- BiTaO4 [Pnc2, no. 30], antimony on the bismuth site (SbBi), on 1 of 4 sublattice sites: HISS calculated largest energy gap near the Fermi level 4.507 eV, calculated gap between the highest occupied and lowest unoccupied levels 4.507 eV [measured: undoped BiTaO4 (P-1): band gap 2.77 eV (powder, UV-visible diffuse reflectance)]
- CdSnO3 [P21/m, no. 11], (010)-oriented surface, 6.5 Å thick: DFT-LDA calculated band-gap energy 0.94 eV [measured: bulk CdSnO3 (perovskite): band gap 3.0 eV]
- BeAg2SiSe4 [I-4]: HLE17 median optical excitation energy 6.003 eV
- AuAlClBr3, 2D form: r2SCAN meta-GGA (remark: doubtful) electron affinity 3.31 eV
- Hf2Sn [I4/mmm, no. 139]: PET-OMAD-S (machine-learned potential) elastic constant C11 126.0 GPa, elastic constant C12 140.2 GPa, elastic constant C13 78.05 GPa, elastic constant C33 176.5 GPa, elastic constant C44 88.39 GPa
- TaFeGe [Pnma], (010) surface, 7.6 Å film: r2SCAN meta-GGA (remark: doubtful) work function 4.59 eV
- MoRu6 [C2/m, no. 12], (100)-oriented surface, 8.4 Å thick: optB86b-vdW work function 4.65 eV
- Fe3Ni [R-3m, no. 166], neutral nickel monovacancy (VNi), Ni-rich environment, 32 atoms per supercell: rVV10 (remark: doubtful: it includes the strain energy of another functional's geometry) energy of formation 1.70 eV
- NiCu2Al3 [P4/mmm, no. 123], (101)-oriented surface, 11.2 Å thick: r2SCAN meta-GGA work function 4.26 eV
- VRu, (110) film, about 13 Å thick, with Cu for the outermost Ru: r2SCAN meta-GGA magnetic moment per atom 0.61 μB per atom
- MgZr2Pt, (110)-oriented film, thickness of about 12 Å, with substitution of the outermost Mg by Cd: r2SCAN meta-GGA calculated band-gap energy 0.00 eV
- NbAu4Ag [P4/mmm, no. 123], (110)-oriented surface, 8.1 Å thick: MACE-MPA-0 (machine-learned potential) surface energy γ 1.16 J m-2